compound, symmetry, case, experimental value, theory, remark, result
HfTa2W8, "C2/m, monoclinic", -, -, HISS, -, mean density of states in a window of roughly ±0.4 eV centred on E_F 0.421 states/eV per atom
SnGeSe3, "P-31m, trigonal", -, -, DFT-HSE06, -, theoretical band-gap energy 0.00 eV
IrRh3Pt12, Imm2, on the lattice of IrRh3Al12, -, DFT-r2SCAN, -, mean density of states in a window of roughly ±0.4 eV centred on E_F 1.391 states/eV per atom
Hf3Zr2In3, "Immm, orthorhombic", -, -, DFT-PBEsol, -, mean density of states in a window of roughly ±0.2 eV centred on E_F 0.792 states/eV per atom; G_Hill 47.12 GPa; E_VRH 123.6 GPa; ν_H 0.311; longitudinal acoustic velocity (polycrystalline average) 4.071 km s⁻¹; aggregate shear-wave velocity V_S 2.131 km s⁻¹
PtZn2Ge, "P63/mmc, hexagonal", "under biaxial strain of +3% in the (0001) plane, other dimensions fixed", -, DFT-r2SCAN, -, average nearest-neighbor distance 2.585 Å; min. Zn–1NN distance 2.616 Å; maximum first-shell Zn–neighbour separation r_max 2.897 Å
Fe4IrPdGe2, "P-4m2, tetragonal", -, -, rev-vdW-DF2, doubtful: it includes the strain energy of another functional's geometry, formation energy from the elements -0.09 eV per atom
B20 PtAl, "P213, cubic", -, -, MEAM (force field), -, average volume per atom 14.5 Å3/atom
KRb3Li4Te4, "I4mm, tetragonal", -, -, DFT-PBEsol, -, electron effective mass m* 0.23 m0
ZnWO4, "C2/c, monoclinic", -, "ZnWO4 (P2/c): volume 11.07 Å³/atom (293 K, diffraction)", rev-vdW-DF2, -, average volume per atom 12.3 Å3/atom
BaLi2GeSSe3, "P1, triclinic", -, -, evGW0@r2SCAN, -, theoretical band-gap energy 3.30 eV
RbHSe, "P21/m, monoclinic", -, -, DFT-HSE06, -, aggregate shear-wave velocity V_S 1.222 km s⁻¹; Debye temperature from elastic constants 130.8 K
K3SF, Pm-3m, -, -, PBEsol+D3(BJ), -, electron effective mass m* 0.33 m0
In2Al3As4Sb, "Imm2, orthorhombic", in the unit cell of Ga2Al3As4Sb, -, PET-OMat-S (machine-learned potential), -, G_Hill 28.31 GPa; E_VRH 75.92 GPa; ν_H 0.341; longitudinal acoustic velocity (polycrystalline average) 4.899 km s⁻¹; aggregate shear-wave velocity V_S 2.406 km s⁻¹; Debye temperature from elastic constants 275.6 K
TaNb2Al12, Cm, -, -, DFT-r2SCAN, -, formation energy from the elements -0.19 eV per atom
Ca4HfPtO8, "P2/m, monoclinic", -3% biaxial strain parallel to (010), -, DFT-r2SCAN, -, "median optical transition energy 8.287 eV; elastic strain energy 21.62 meV per atom; average in-plane normal stress (+ tensile, − compressive) -8.967 GPa"
MoCu3, Pm-3n, -, -, optB88-vdW, -, theoretical band-gap energy 0.00 eV
NbMoPtNi, Pmmm, -, -, DFT-PBEsol, -, mean density of states in a window of roughly ±0.2 eV centred on E_F 0.787 states/eV per atom; average electron speed at the Fermi level 3.817 10⁵ m/s
Y3PdAg2, "P4/mmm, tetragonal", -, -, PET-OMat-S (machine-learned potential), -, bulk modulus B_0 69 GPa
Ga3AlBN5, "R3m, rhombohedral", -, -, DFT-PBEsol, without LO-TO splitting, ω_max(Γ) 1094 cm-1
W3Se3S2Te, "Cm, monoclinic", shear strain of +6.75% between the [100] and [010] directions, -, rev-vdW-DF2, -, electron effective mass m* 0.62 m0
MgZnSSe, "Pm, monoclinic", +0.8% biaxial strain parallel to (001), -, DFT-PBEsol, -, "elastic strain energy 0.878 meV per atom; average in-plane normal stress (+ tensile, − compressive) 0.857 GPa"
ZrTa6C7, "C2/m, monoclinic", -, -, PET-MAD-S 1.6 (machine-learned potential), without LO-TO splitting, ω_max(Γ) 637 cm-1
Y2ScInN4, "Cmmm, orthorhombic", -, -, DFT-r2SCAN, -, formation energy from the elements -1.50 eV per atom
Cd4ZnS5, "I-4m2, tetragonal", -0.8% biaxial strain parallel to (001), -, DFT-r2SCAN, -, theoretical band-gap energy 1.64 eV